First-principles data

zinc-blende Si0.5Ge0.5 (F-43m) (+0.75% uniaxial strain along [110]) was studied in HSE06, where its density equals 3.893 g/cm³, its mean distance to the nearest neighbour equals 2.404 Å, its shortest distance from Ge to its first shell of neighbours equals 2.404 Å, its longest distance from Ge to its first shell of neighbours equals 2.411 Å and its mean transverse strain equals -0.143 %. Within r2SCAN, In2Al5N4As3 (R3m) is found to have a density of 4.745 g/cm³, a mean distance to the nearest neighbour of 2.099 Å, a lattice constant a of 3.137 Å, a lattice constant c of 79.48 Å and a mean distance from the N site to its 4 nearest neighbours of 1.950 Å. Within HSE06, Na2InGaS4 (I-42m) is found to have a density of 2.989 g/cm³, a mean distance to the nearest neighbour of 2.428 Å, a lattice constant a of 5.491 Å, a lattice constant c of 13.22 Å and a mean distance from the S site to its 4 nearest neighbours of 2.559 Å. Within r2SCAN, Ca6ZrO8 (Fm-3m) is found to have a density of 3.514 g/cm³, a mean distance to the nearest neighbour of 2.258 Å, a lattice constant a of 9.542 Å and a mean distance from the Zr site to its 6 nearest neighbours of 2.113 Å. Pd8Ga (I4/mmm) was studied in r2SCAN, where its density equals 11.51 g/cm³, its mean distance to the nearest neighbour equals 2.726 Å, its lattice constant a equals 8.280 Å, its lattice constant c equals 3.875 Å and its mean distance from the Ga site to its 12 nearest neighbours equals 2.731 Å. Within r2SCAN, Co2Ni3Ru3 (Immm) is found to have a density of 10.49 g/cm³, a mean distance to the nearest neighbour of 2.512 Å, a lattice constant a of 3.630 Å, a lattice constant b of 3.646 Å, a lattice constant c of 14.28 Å and a mean distance from Ni to its 12 nearest neighbours of 2.562 Å. NaLiBe2P2 (P-3m1) was studied in PBEsol, where its density equals 1.991 g/cm³, its mean distance to the nearest neighbour equals 2.365 Å, its lattice constant a equals 3.652 Å, its lattice constant c equals 7.934 Å and its mean distance from the P site to its 3 nearest neighbours equals 2.110 Å. TiPdGe (Pnma) was studied in r2SCAN, where its density equals 8.105 g/cm³, its mean distance to the nearest neighbour equals 2.524 Å, its lattice constant a equals 6.402 Å, its lattice constant b equals 3.845 Å, its lattice constant c equals 7.555 Å and its mean distance from the Pd site to its 12 nearest neighbours equals 2.797 Å. When it is measured, a = 6.371, b = 3.857, c = 7.537 Å (X-ray diffraction, on the paper's own axes). CaVMnP2 (I-4m2) was studied in PBEsol, where its density equals 4.516 g/cm³, its mean distance to the nearest neighbour equals 2.460 Å, its lattice constant a equals 3.818 Å, its lattice constant c equals 10.49 Å and its mean distance from the V site to its 4 nearest neighbours equals 2.327 Å. CuO (P42/mmc) was studied in r2SCAN, where its density equals 6.125 g/cm³, its mean distance to the nearest neighbour equals 1.936 Å, its lattice constant a equals 2.897 Å, its lattice constant c equals 5.139 Å and its mean distance from the Cu site to its 4 nearest neighbours equals 1.936 Å. As measured, CuO (tenorite, C2/c) has a density of 6.5 g/cm³ (mineral specific gravity). Ca6Se3O2 (C2/m) was studied in HSE06, where its density equals 3.370 g/cm³, its mean distance to the nearest neighbour equals 2.590 Å, its lattice constant a equals 6.601 Å, its lattice constant b equals 11.87 Å, its lattice constant c equals 6.689 Å and its β of the conventional cell equals 106.7 °. Co5Al2In (I4/mmm) was studied in r2SCAN, where its density equals 7.774 g/cm³, its mean distance to the nearest neighbour equals 2.524 Å, its lattice constant a equals 5.841 Å, its lattice constant c equals 5.803 Å, its mean distance from Al to its 8 nearest neighbours equals 2.524 Å and its mean distance from In to its 8 nearest neighbours equals 2.524 Å. PbTe3 (P4/mmm) was studied in r2SCAN, where its density equals 7.258 g/cm³, its mean distance to the nearest neighbour equals 3.218 Å, its lattice constant a equals 4.551 Å, its lattice constant c equals 6.517 Å and its mean distance from the Pb site to its 6 nearest neighbours equals 3.232 Å. ScCu2 (P6/mmm) was studied in r2SCAN, where its density equals 6.148 g/cm³, its mean distance to the nearest neighbour equals 2.553 Å, its lattice constant a equals 4.158 Å, its lattice constant c equals 3.104 Å and its mean distance from the Cu site to its 3 nearest neighbours equals 2.401 Å. Within r2SCAN, NaLiNb2O6 (R3) is found to have a density of 4.326 g/cm³, a mean distance to the nearest neighbour of 1.960 Å, a lattice constant a of 5.287 Å, a lattice constant c of 14.83 Å, a mean distance from Li to its 6 nearest neighbours of 2.247 Å and a mean distance from Na to its 6 nearest neighbours of 2.354 Å. Cd2LaZn3 (P6/mmm) was studied in r2SCAN, where its density equals 7.561 g/cm³, its mean distance to the nearest neighbour equals 2.846 Å, its lattice constant a equals 5.636 Å, its lattice constant c equals 4.470 Å and its mean distance from the Cd site to its 6 nearest neighbours equals 2.764 Å.